How well do first-principles methods describe Zr3Al3C5 (P63/mmc)?

Lattice constant a. In the lab it is 3.347 Å (powder, X-ray diffraction). Calculations give 3.334 Å with PBEsol, 3.356 Å with PBE and 3.348 Å with r²SCAN.

Lattice constant c. Experiment gives 27.642 Å (powder, X-ray diffraction). Calculations give 27.63 Å with r²SCAN, 27.46 Å with PBEsol and 27.69 Å with PBE.

Band gap. In the lab it is 0 eV (metallic, no gap). Calculations give 0.00 eV with r2SCAN+rVV10, 0.00 eV with PBEsol, 0.00 eV with r²SCAN, 0.00 eV with PW91, 0.00 eV with rSCAN, 0.00 eV with LAK, 0.00 eV with HSE06, 0.00 eV with PBE, 0.00 eV with optB88-vdW, 0.00 eV with LDA, 0.00 eV with revPBE, 0.00 eV with r2SCAN+SOC, 0.00 eV with MS2 and 0.00 eV with revTPSS.

Shear modulus. Measurements give 157 GPa (ceramic). Calculations give 161 GPa with PBEsol, 167 GPa with LDA, 167 GPa with r2SCAN+rVV10 and 166 GPa with r²SCAN.

Bulk modulus. Experiment gives 202 GPa (ceramic). Calculations give 215 GPa with LDA, 206 GPa with PBEsol, 208 GPa with r2SCAN+rVV10 and 206 GPa with r²SCAN.

Density. Experiment gives 5.02 g/cm³ (ceramic). Calculations give 5.098 g/cm³ with PBE, 5.32 g/cm³ with LDA, 5.21 g/cm³ with PBEsol, 5.132 g/cm³ with r²SCAN and 5.15 g/cm³ with r2SCAN+rVV10.